Ti2Zr (P6/mmm) was studied in DFT (r2SCAN), where its ρ equals 5.27 g/cc, its E_hull (compound itself excluded from the hull) equals 33 meV/atom, its cohesive energy per atom equals 4.99 eV/atom and its N(EF) equals 0.80 per eV per atom. Mg2Ge2As3P (C2) was studied in r²SCAN, averaged at 300 K, over all directions, where its average effective mass of holes equals 0.40 m_0. The (100) surface of rock-salt ScN (Fm-3m) was studied in r²SCAN+rVV10, where its IP equals 3.74 eV. NbTl3S4 (I-43m) was studied in a fit to the RPA's screening (on r²SCAN's bands), where its inverse screening length equals 1.19 Å⁻¹. Within hybrid DFT (HSE06), SnZrTe4 (Cmc21) is found to have a calculated min. direct gap of 0.84 eV. Within DFT (r2SCAN), Mn3CoSi4 (R3) is found to have a bulk modulus K of 186 GPa. Within r²SCAN+rVV10, for one domain at 0 K, MnMg3Se4 (P-43m) is found to have an abs(d33) of 0.0 pC/N. Within r²SCAN+U, α-Fe2O5P is found to have an E_f of -2.08 eV/atom. Sr2CuN2 (I4/mmm) was studied in DFT (r2SCAN), where its E_f equals -0.56 eV/atom. MgBe2Se3 (Cmc21) (temperature: 300) was studied in Boltzmann equation in r²SCAN, where its orientation-averaged phonon thermal conductivity at 300 K from r²SCAN Boltzmann transport calculations equals 19.82 W m-1 K-1, its lattice thermal conductivity along the least conductive direction at 300 K (r2SCAN) equals 18.4 W m-1 K-1, its highest-to-lowest directional ratio of lattice thermal conductivity κl at 300 K obtained by solving the BTE with r2SCAN force constants equals 1.13, its mean relative phonon linewidth at 300 K (BTE, r2SCAN) equals 0.60 % and its Wigner coherence term as a fraction of the total lattice thermal conductivity at 300 K (r2SCAN, Boltzmann transport) equals 0.65 %. Hf3SnO8 (P2) was studied in an optimally tuned hybrid with spin-orbit coupling, where its calculated band-gap energy equals 6.24 eV. Within DFT (r2SCAN), CdGa4As4S (Cm) is found to have a ρ of 5.16 g/cc, an E_hull (compound itself excluded from the hull) of 23 meV/atom and a cohesive energy per atom of 3.18 eV/atom. Within DFT (r2SCAN), ZnBaO2 (P3121) is found to have a lattice contribution to the thermal conductivity at 300 K, maximized over direction (Boltzmann equation, r2SCAN functional) of 3.17 W m-1 K-1 and a r2SCAN gain in phonon thermal conductivity at 300 K with all elements monoisotopic of 0.4 %. Within r²SCAN+U, VHfO4 (C2/m) is found to have a phonon mean free path at 50% cumulative lattice thermal conductivity at 300 K (BTE, r2SCAN+U) of 54.7 nm, a four-phonon contribution to the total scattering rate of heat-carrying phonons at 300 K (BTE, r2SCAN+U) of 7.9 % and a ratio of polycrystalline (50 nm grains) to single-crystal lattice thermal conductivity at 300 K in r2SCAN+U of 52.8 %. NaCl-type MgTe was studied in DFT (r2SCAN), where its bulk modulus K equals 50 GPa. Within DFT (r2SCAN), SnV3 (Cmcm) is found to have a cell volume per atom of 15.7 A^3/atom. Measurements on SnV3 (Pm-3n) find a volume of 15.35 Å³/atom (diffraction). LiSr2Tl3 (Cm) was studied in DFT (r2SCAN), where its cell volume per atom equals 30.1 A^3/atom. Cd3Se2S (Cc) was studied in strained cells' levels (r²SCAN, without spin-orbit coupling), where its conduction-band deformation potential equals 4.0 eV. AgGe2Te3 (P-1) was studied in r²SCAN+rVV10, where its E_f equals -0.02 eV/atom. Within DD-RSH-CAM with spin-orbit coupling, RaGe7N10 (Pc) is found to have a calculated lowest direct band-to-band transition energy minus band gap in DD-RSH-CAM of 0.07 eV. Within Boltzmann equation in the hybrid HSE06, Y2SnSe (R-3m) (temperature: 300) is found to have a mean relative phonon linewidth at 300 K (BTE, HSE06) of 0.93 % and a coherence fraction κC/κL at 300 K (HSE06, BTE) of 2.16 %. beta-V2Cu2O7 (11-1) (C2/c) was studied in DFT (r2SCAN), where its specific surface energy equals 0.58 J/m². Cu3TbTe3 (R-3) was studied in hybrid DFT (HSE06), where its cell volume per atom equals 24.3 A^3/atom. SnPbO4 (P3121) was studied in DFT (r2SCAN), where its ρ equals 6.54 g/cc, its E_hull (compound itself excluded from the hull) equals 378 meV/atom and its cohesive energy per atom equals 3.95 eV/atom.